First-principles data

* hafnium trisulfide [P2_1/m], free-standing 2D crystal, 1 layer: HSE06@PBE computed minimum vertical band gap 2.079 eV; vs experimental value: HfS3 (monoclinic ZrSe3-type, P21/m): smallest direct gap = 2.3 eV (nanostructure, UV-vis-NIR absorption)
* SnGe2SSe2 [P3m1]: PBE (remark: doubtful: the k-points may have missed a band edge, or a crossing of bands) computed maximum bandgap in the neighbourhood of the Fermi energy 0.221 eV, computed energy gap between occupied and unoccupied states 0.221 eV
* Ru2Si [Pnma], (001) face, 7.4 Å film: PBEsol specific surface energy 2.70 J m-2
* Cd8SSeTe6 [Pmm2]: HSEsol computed energy gap 1.18 eV
* RuPtO4 [Cmmm], N_O (next to 1 Pt and 2 Ru), 1 in 16: SevenNet-l3i5 (machine-learned potential) energy of substitution 2.93 eV
* Ni3C [R-3c]: PBEsol enthalpy of formation 0.01 eV per atom; vs experimental value: Ni3C (hexagonal, R-3c): formation enthalpy = 36 kJ/mol (298 K)
* HgZn3S4 [Cm], (010) face, 3.9 Å film: PBEsol average nearest-neighbor distance ⟨dNN⟩ 2.268 Å, film thickness t from the outermost nuclear positions 2.702 Å, min. internuclear distance 2.238 Å
* trigonal barium disilicide, (11-20) face, 10.2 Å film: r2SCAN electron work function 2.97 eV
* AuAgZn2 [Fm-3m]: revTPSS electronic DOS in a window of about ±0.4 eV centered on the Fermi energy 0.251 states/eV per atom
* B2 nickel monoaluminide, (110) face, 6.1 Å film: PBEsol average nearest-neighbor distance ⟨dNN⟩ 2.436 Å, film thickness t from the outermost nuclear positions 4.201 Å, min. internuclear distance 2.387 Å
* Mg2VBr6 [P-31m]: r2SCAN enthalpy of formation -1.61 eV per atom
* Mo4SeTe7 [P3m1], H_i^{0}, 36-atom cell: rev-vdW-DF2 (remark: doubtful: the moment doesn't fit the electron count, so bands are partly filled on this k-mesh) M_tot per cell 0.621 Bohr magnetons, maximum site-projected spin moment 0.135 Bohr magnetons
* CrGaS2Br2 [Pmm2]: LDA (remark: doubtful: the gap is so narrow that the bands may be inverted) directional harmonic mean hole mass ⟨1/mh*⟩⁻¹ 3.946 m₀
* HfMoN2 [P-6m2]: MACE-MPA-0 (machine-learned potential) (remark: doubtful: it relaxed to a cell whose proportions differ from the given one's by over 8%) enthalpy of formation -0.89 eV per atom
* Nb2S3Te [P3m1], Vac_Nb^{0} (6-fold site), 24-atom cell, from the pure elements: optB88-vdW (remark: doubtful: it includes the strain energy of another functional's geometry) E_form 5.50 eV
* YIn2AlO6 [R3], In_Y^{0}, 40-atom cell: HSE06@PBE computed maximum bandgap in the neighbourhood of the Fermi energy 3.904 eV, computed energy gap between occupied and unoccupied states 3.904 eV
* β-cristobalite silica [I-42d], (110) face, 7.1 Å film: HSEsol E_vac − E_CBM 4.06 eV; vs experimental value: SiO2 (amorphous): electron affinity = 0.9 eV (300 K, approximate)
* Sc3Al2N5 [C2/m], Si substituting for N (next to 4 Al and 2 Sc), 1 in 15: PBEsol lattice parameter a 10.42 Å, lattice constant b 3.101 Å, c lattice constant 7.612 Å, average nearest-neighbor distance at the 6-coordinate dopant site 2.387 Å, ΔV_atom/V_atom 6.052 %
* Al4TeSeS2 [P3m1], neutral S-on-Te antisite, 72-atom cell, from the pure elements: PBEsol+D3(BJ) (remark: doubtful: it includes the strain energy of another functional's geometry) E_form -1.76 eV
* Zr2Ni [I4/mcm], (101) face, 10.0 Å film: PBEsol electron work function 3.61 eV
* Na2CdPb [F-43m], (110) face, 8.0 Å film: LDA electron work function 2.82 eV
* TaNbPt2SSe7 [Pm]: MS2 (remark: doubtful: it includes the strain energy of another functional's geometry) enthalpy of formation -0.52 eV per atom
* NbN [Fm-3m]: PBEsol V/N 10.5 Å³/atom; vs experimental value: volume = 10.47 Å³/atom (diffraction)
* HfTiGe2Si2 [F222], (110) face, 8.6 Å film: LDA (remark: doubtful: it includes the strain energy of another functional's geometry) specific surface energy 2.29 J m-2